compound & symmetry & system & expt. & functional & remark & result \\
\hline
tetragonal ordered Sn0.5Ge0.25Si0.25 & P-4m2 & -1.5% (001) biaxial strain & - & revTPSS & - & energy relative to the unstrained cell 3.749 meV/atom; mean in-plane stress, positive in tension -1.468 GPa \\
cubic Ga7Hg & Fm-3m & - & - & HSE12 & without LO-TO splitting & highest zone-center phonon frequency 144 cm⁻¹ \\
rhombohedral Bi2Ga3In2P3 & R3m & - & - & PBEsol & - & bulk modulus 55 GPa \\
rhombohedral Al2In3PSb4 & R3m & - & - & optB88-vdW & - & formation energy -0.18 eV per atom \\
tetragonal Ge2TaV2Zr & P4mm & - & - & PBEsol & - & bulk modulus 184 GPa \\
orthorhombic ordered ZrSi0.5Ge0.5 & Pmn21 & - & - & HSE06 & - & density of states within about 0.4 eV of the Fermi level 0.225 states/eV per atom; highest zone-centre vibration of the computed cell 357.8 cm⁻¹ \\
tetragonal In4Sr & I4/mmm & using the KIn4 cell parameters & - & PBEsol & without LO-TO splitting & highest zone-center phonon frequency 155 cm⁻¹ \\
rhombohedral Ba3Lu4O9 & R3 & -2.4% (10-10) biaxial strain & - & r2SCAN & - & lowest optical phonon at the zone centre (negative if imaginary) 47.43 cm⁻¹; mean electronic relative permittivity 4.062; long-wavelength refractive index (mean over directions) 2.015 \\
rhombohedral S3V2 & R-3c & - & - & PBEsol & - & density of states within about 0.2 eV of the Fermi level 0.494 states/eV per atom \\
orthorhombic Ag2MoRu4W & Amm2 & - & - & LAK & doubtful: it includes the strain energy of another functional's geometry & formation energy 0.45 eV per atom \\
orthorhombic AgNa2RbS2 & Pnnm & - & - & r²SCAN+D3(BJ) & - & mean electron effective mass 0.52 electron masses \\
orthorhombic Ga2Mg3Rh & Immm & - & - & r2SCAN & - & longest distance from Rh to its first shell of neighbours 2.727 Å \\
tetragonal C2SiTi & P-4m2 & at a pressure of 5 GPa & - & LDA & - & volume 11.1 Å³ per atom \\
beta-HgS & F-43m & +1% [001] uniaxial strain, lateral dimensions fixed & HgS (F-43m): highest zone-centre phonon 177 cm⁻¹ (film, optical spectra) & optPBE-vdW & without LO-TO splitting & highest zone-center phonon frequency 148 cm⁻¹ \\
hexagonal BrHISc & P63mc & - & - & rVV10 & - & hole mass (harmonic mean over directions) 0.835 m_e; shear modulus (Hill average) 16.84 GPa; Young's modulus (Hill average) 43.18 GPa; elastic constant C11 96.47 GPa; elastic constant C12 31.55 GPa \\
Sc2NiAs & Amm2 & -3% biaxial strain in the (001) plane & - & r2SCAN & - & volume 17.0 Å³ per atom \\